With LAK, we obtain for NbCrN (P4/nmm) (+1.2% biaxial strain in the (001) plane) a calculated band gap of 0.00 eV.
With PET-OMat-S (machine-learned potential), we obtain for trigonal tellurium an elastic constant C44 of 22.77 GPa, a Poisson's ratio (Hill average) of 0.295, a longitudinal speed of sound in a polycrystal of 2.570 km/s, a transverse speed of sound in a polycrystal of 1.385 km/s and an elastic Debye temperature of 140.5 K. In the lab, it shows a C44 of 30.94 GPa (single crystal), a Poisson's ratio of 0.33 (hexagonal), a longitudinal speed of sound of 2610 m/s (hexagonal, 293 K), a transverse speed of sound of 1.41 km/s (polycrystal, 98% dense, ultrasonic pulse-echo) and a Debye temperature of 153 K (low-temperature value).